Simulation summary

- LaPdSn in Pnma: DFT (r2SCAN) V/N 24.6 Å³ per atom
- CuLi5SbAs in Pmma, orthorhombic: r2SCAN+rVV10 formation energy from the elements -0.62 eV/atom
- Nb2CBi2 in P-3m1, trigonal: DFT (r2SCAN) shear elastic modulus 24 GPa, Young modulus 59 GPa
- InPtLi2 in F-43m, cubic: DFT (r2SCAN) calculated bandgap 0.00 eV
- Mg3Ac2P4 in P3m1, trigonal: r2SCANh calculated bandgap 1.17 eV
- Ag2PtI6 in P-31m: r2SCAN+D4 formation energy from the elements -0.21 eV/atom
- Co11Gd3B4 in P6/mmm, hexagonal: DFT (r2SCAN) formation energy from the elements -0.26 eV/atom
- InCsBr4 in I4_1/a, tetragonal: r2SCAN+rVV10 calculated bandgap 3.49 eV
- Mg3Tl2Se4 in Ibam, orthorhombic: r2SCAN+rVV10 ρ_calc 5.36 g/cm³, energy relative to competing phases 73 meV/atom, cohesive energy of the solid 3.38 eV/atom
- La3RbO5 in P6_3mc, hexagonal: DFT (r2SCAN) net spin moment 0.00 μ_B/atom
- Bi6Ca3Te2Cl8 in C2/m, monoclinic, spin-paired calculation: r2SCAN+rVV10 calculated bandgap 1.56 eV
- InPd2Sm in Fm-3m, cubic: DFT (PBE) formation energy from the elements -0.76 eV/atom
- ReBaO3 in Pn-3, cubic: DFT (r2SCAN) formation energy from the elements -2.20 eV/atom
- β-Fe2O5P in I4_1/amd, tetragonal: r2SCAN+U maximum local magnetic moment 3.81 μB, μ0M 0.00 T, spin polarization ratio at the Fermi energy (absolute value) 0.0 %; vs lab value: Fe2O5P (Pnma): ordered moment = 4.22 μB (for Fe, the larger of two iron sites, at 12.1 K)
- PuMgK2O6 in Fm-3m, cubic: DFT (r2SCAN) V/N 13.6 Å³ per atom
- CuMn2O5 in P-1: r2SCAN+U calculated min. direct gap 0.43 eV
- Al2ZnSe4 in Amm2, orthorhombic: HSEsol formation energy from the elements -0.93 eV/atom
- NaLaRe2O6 in Pmn21: DFT (r2SCAN) V/N 12.0 Å³ per atom
- MoSc2LiC2 in P-6m2, hexagonal: DFT (r2SCAN) net spin moment 0.00 μ_B/atom
- MnFeO4 in Cmmm: DFT (r2SCAN) ρ_calc 5.40 g/cm³, energy relative to competing phases 17 meV/atom, cohesive energy of the solid 4.90 eV/atom, electronic density of states at the Fermi level N(EF) 0.11 per eV per atom
- Cs2TeAt6 in Fm-3m: DFT (r2SCAN) calculated min. direct gap 1.27 eV
- TiF4 in Pmmn, orthorhombic: r2SCAN+rVV10 ρ_calc 2.82 g/cm³, energy relative to competing phases 11 meV/atom, cohesive energy of the solid 5.33 eV/atom; vs lab value: TiF4 (Pnma): density = 2.798 g/cm³ (293.7 K), cohesive energy = 5.06 eV per atom (heats of formation)
- α-Bi2O3: r2SCAN+U V/N 16.7 Å³ per atom; vs lab value: volume = 16.51 Å³/atom (diffraction)
- WNbKO6 in Ima2, orthorhombic: r2SCAN+rVV10 V/N 15.6 Å³ per atom